DFT results

Q: What does PET-OMat-S (machine-learned potential) give for sodium hydride (Fm-3m)?
A: The volume is 14.1 Å³/atom.
In the lab, NaH (Fm-3m) shows a volume of 14.53 Å³/atom (diffraction).